{"compound": "AlGaInO6Sc", "space_group": "R3", "method": "LDA", "remark": "doubtful: it includes the strain energy of another functional's geometry", "ΔE_mix vs. R3 ScInGa2O6 and R3 ScInAl2O6 [meV/atom]": -0.750}
{"compound": "AlGaO3 (0001)", "space_group": "R-3", "system": "13.4 Å thick film", "method": "HSE06@PBE", "calculated minimum direct band gap [eV]": 5.272, "observed": "AlGaO3 (alloy, R-3c): band gap = 6.45 eV (film, XPS energy-loss onset)"}